First-principles data

1. Ba2ZrPtO6 in Fm-3m: DFT (r2SCAN) ΔE$_{f}$ -2.7 eV atom⁻¹
2. 3R-LaCuO$_{2}$, +2.4% biaxial strain in the (0001) plane: DFT (r2SCAN) lowest zone-centre optic mode frequency (negative when imaginary) 110.2 cm-1
3. AgZn$_{2}$I$_{5}$ in P1: DFT (PBEsol) calculated lowest direct band-gap energy E$_{dir}$ 2.379 eV
4. Rh$_{8}$CoNi in P2/m: v2-sregTM calculated bandgap energy 0.0 eV
5. cotunnite hafnium(IV) oxide, -2% uniaxial strain along [010]: hybrid DFT (HSE06) calculated lowest direct band-gap energy E$_{dir}$ 4.729 eV [experiment: unstrained HfO2 (monoclinic, P21/c): smallest direct gap = 5.61 eV (powder, 300 K, diffuse reflectance)]
6. ordered Sr$_{0.8}$Ba$_{0.2}$S in I4/mmm: DFT (PBEsol) (remark: without LO-TO splitting) highest optical phonon frequency at Γ 262 cm-1
7. MgZrIrGa in F-43m: DFT (PBEsol) average volume per atom 16 Å^3/atom
8. CoPdNi$_{2}$ in P4/mmm: r2SCAN-L (remark: doubtful: the cell isn't fully relaxed) average volume per atom 12 Å^3/atom
9. NbV$_{2}$Mn$_{3}$Al$_{6}$ in Imm2: HISS (remark: doubtful) m$_{h}$* (harmonic average over directions) 0.323 m_0
10. KTlS$_{3}$ in Cmc2$_{1}$: r2SCAN+D4+SOC m$_{h}$* (harmonic average over directions) 0.986 m_0
11. diindium trioxide (In$_{2}$O$_{3}$) in R$\bar{3}$, +2.25% shear strain between [11-20] and [1-100]: DD-r2SCANH calculated lowest direct band-gap energy E$_{dir}$ 3.692 eV [experiment: unstrained In2O3 (Ia-3): optical gap = 3.7 eV]
12. ordered Mg$_{0.5}$Cd$_{0.5}$O in I$\bar{4}$2d: DFT (r2SCAN) crystal density 5.040 g/cm^3, mean NN distance 2.028 Å, lattice parameter a 4.865 Å, length of lattice vector c 9.392 Å, average distance from the O site to its 4 nearest neighbors 2.090 Å
13. K$_{2}$Li$_{2}$SnTe$_{4}$ in Fmm2: DFT (r2SCAN) lowest zone-centre optic mode frequency (negative when imaginary) 50.86 cm-1, orientationally averaged electronic relative permittivity ε$_{r}$,∞ 5.713, n$_{avg}$ (long-wavelength limit, mean over directions) 2.390
14. HfPtNiZn in F$\bar{4}$3m: WC density of electronic states g(E) within roughly 0.2 eV on either side of the Fermi level 0.565 states/eV per atom, Fermi velocity averaged over the Fermi surface 5.171 10⁵ m/s
15. YGaI$_{4}$ in C2/m: rev-vdW-DF2 calculated bandgap energy 1.2 eV
16. Pt$_{2}$CuZn in Cmmm: PET-OMat-S (machine-learned potential) bulk elastic modulus 180 GPa
17. TaNi$_{2}$ in P6/mmm: HISS density of electronic states g(E) within roughly 0.2 eV on either side of the Fermi level 0.742 states/eV per atom, Fermi velocity averaged over the Fermi surface 5.650 10⁵ m/s
18. In$_{4}$N$_{3}$Sb in P3m1: DFT (PBEsol) lowest zone-centre optic mode frequency (negative when imaginary) 16.22 cm-1
19. AuBO2 in I-42d: DFT (r2SCAN) crystal density 10.48 g/cm^3, mean NN distance 1.740 Å, lattice parameter a 4.688 Å, length of lattice vector c 6.914 Å, average distance from the Au site to its 4 nearest neighbors 2.452 Å
20. Mg$_{3}$Pt$_{2}$Au in P4/mmm: MS0 density of electronic states g(E) within roughly 0.4 eV on either side of the Fermi level 0.234 states/eV per atom
21. Rb$_{2}$VMnF$_{6}$ in Fm$\bar{3}$m: hybrid DFT (HSE06) average volume per atom 15 Å^3/atom
22. HfZnCuAl in F-43m: DFT (PBEsol) bulk elastic modulus 130 GPa
23. GaAl$_{2}$As$_{2}$Sb in I$\bar{4}$m2, +1.5% uniaxial strain along [100]: DFT (r2SCAN) (remark: without LO-TO splitting) highest optical phonon frequency at Γ 370 cm-1
24. Rh6CuNiAl4 in I4/mmm, -1.5% biaxial strain in the (100) plane: hybrid DFT (HSE06) calculated bandgap energy 0.0 eV